In the lab, BeS (F-43m) shows a formation enthalpy of -233 kJ/mol (298 K, thermochemical tables). DFT-r2SCAN gives zinc-blende BeS a formation energy per atom of -1.22 eV per atom.
DFT-PBEsol predicts that BaSb3Te4 (Pm-3m) (wavelength: 633, thickness: 10) has a CIELAB red–green component of 0.00, a CIE b* of 5, a C*ab of 5, a solar absorptance αs (flat surface) of 15 %, a luminous transmittance in daylight (10 nm film) of 43 % and a hyperbolic bandwidth of 0.00 eV.
DFT-HSE06 gives MgAl2C2 (P63/mmc) a computed bandgap energy of 0.85 eV.
r²SCAN+rVV10 predicts that CsInSe2 (I-42d) has a highest hole effective mass in any crystal direction of 1.37 m_e, a vertical energy spacing from the valence band edge to the next band below of 0.65 eV, a smallest vertical gap to the next band up among states near the conduction band edge of 1.60 eV and a minimum energy spacing between the highest and second-highest valence bands near the band edge of 0.55 eV.
DFT-HSE06 predicts that the cesium fluoride CsF₃ (#63) has a computed bandgap energy of 4.21 eV.
DFT-r2SCAN gives PbLaBS₄ (#4) a computed bandgap energy of 2.43 eV.
DFT-HSE06 gives KPaO3 (Pm-3m) a computed smallest direct band-gap energy Eg,dir of 5.36 eV.
When BaBiO3 (orthorhombic) is measured, the density is 7.88 g/cm³. DFT-r2SCAN gives low-temperature monoclinic BaBiO₃ (#14) a ρ of 7.90 g/cm^3, a signed distance to the hull of all other phases (positive above) of -21 meV/atom and a cohesive energy Ec of 4.56 eV per atom.
DFT-HSE06 gives Sn₃Te₂Br₂ (#166) a computed bandgap energy of 0.99 eV.
DFT-r2SCAN predicts that AgWO₃(OH)·H₂O (#4) has an atomic volume of 10.5 Å^3/atom.
r²SCAN, of the electrons alone, at long wavelengths gives the potassium sodium telluride KNaTe (#62) a Δn of 0.010 and an index of refraction of 2.000.
DFT (LDA) predicts that hexagonal LaBr₃ (#176) has a 1/α at 30.4 nm (TDDFT) of 61.7 nm, a 1/α at 58.4 nm (TDDFT) of 11.8 nm, a TD-DFT reflectivity R at λ = 30.4 nm of 0.64 %, a TD-DFT reflectivity R at λ = 58.4 nm of 4.4 % and a ratio of the absorption depth at 30.4 nm to that at 58.4 nm of 5.2.
rev-vdW-DF2 predicts that Hg₂I₂ClF (#8) has a magnetic moment per atom of 0.00 Bohr magnetons per atom.
r²SCAN+rVV10 gives Tl₂(IO₃)I (#12) a formation energy per atom of -0.61 eV per atom.
G0W0 with spin-orbit coupling predicts that Tl3BaInI6 (I4mm) has a computed bandgap energy of 2.73 eV.
DFT-r2SCAN gives LiHCl2 (Pnnm) a magnetic moment per atom of 0.00 Bohr magnetons per atom.